With PBEsol, we obtain for calcium dichloride (Fm-3m, No. 225) an average volume per atom of 24.3 Å^3/atom. As measured, CaCl2 (Pnnm) has a volume of 28.09 Å³/atom (diffraction).
With PET-OMAD-S (machine-learned potential), we obtain for Hf2TaC2N (P3m1, No. 156) (remark: without LO-TO splitting) an ω_max(Γ) of 644 cm-1.
With r²SCAN, we obtain for AuCu3-type YIn3 (Pm-3m, No. 221) (at p = 2 GPa) a total EPC strength λ of 0.459 and a conduction-electron mean free path at 300 K of 10.25 nm.
With r²SCAN, we obtain for MgSc intermetallic (Pm-3m, No. 221) (constrained to the MgAg lattice) a N(E) within ~0.2 eV of E_F of 0.991 states/eV per atom and an average Fermi velocity of 3.497 10⁵ m/s.